| Crystal | Space group | System | Theory | Remark | Theoretical band gap [eV] | measured |
|---|---|---|---|---|---|---|
| Ga₅AlN₄P₂ | Cm | under biaxial strain of +2% in the (001) plane, other dimensions fixed | LDA | - | 0.00 | - |
| Pb₂PdHgO₄ (lead palladium mercury oxide) | P4/mmm | - | PBEsol | - | 0.00 | - |
| Hg₃S₂Se | P3m1 | at p = 3 GPa | PBE0 | - | 0.51 | - |
| tetragonal strontium carbide | - | - | HSE06@PBE | - | 2.92 | - |
| ordered Sc₀.₅Al₀.₅N | P3m1 | - | B3LYP | - | 4.81 | - |
| scandium tantalate | Cmmm | (001)-plane biaxial strain: -3.6% | PBE0 | - | 4.92 | - |
| Ga3PAsSb | P3m1 | on the lattice of In3PAsSb | r2SCAN+rVV10 | - | 0.00 | - |
| silicon | - | - | GW (G0W0 from PBE) | - | 1.07 | band gap 1.12 eV (cubic, 298 K) |
| ordered Cd₀.₅Hg₀.₅S | P3m1 | - | HSE06@PBE | - | 1.03 | - |
| MnPtAgSn intermetallic | F4̄3m | - | r2SCAN+rVV10 | - | 0.00 | - |
| ordered Cd₀.₂₅Zn₀.₇₅O | Cm | [100] axis strained uniaxially by -1% | RPBE | - | 0.43 | Cd0.25Zn0.75O (alloy, P63mc): band gap 2.46 eV (film, near-band-edge luminescence) |
| HfS2 | Pa-3 | - | HSE06@PBE | - | 1.49 | HfS2 (CdI2-type layered hexagonal, P-3m1): band gap 2.01 eV (single crystal, 300 K, optical absorption) |
| lanthanum yttrium oxide | P3m1 | at p = 7.5 GPa | TASK | - | 5.51 | - |
| CuCr₂O₃ (copper chromium oxide) | C2/m | - | LDA | - | 0.00 | - |
| TaNbO₅ (tantalum niobium oxide) | Pmmm | - | PBEsol | doubtful: the cells may differ in a second way, such as a distortion that only some of them made, so their differences needn't come from the stated change | 1.55 | - |
| ordered Ge₀.₂₅Si₀.₇₅C | P3m1 | - | PBEsol | - | 1.87 | - |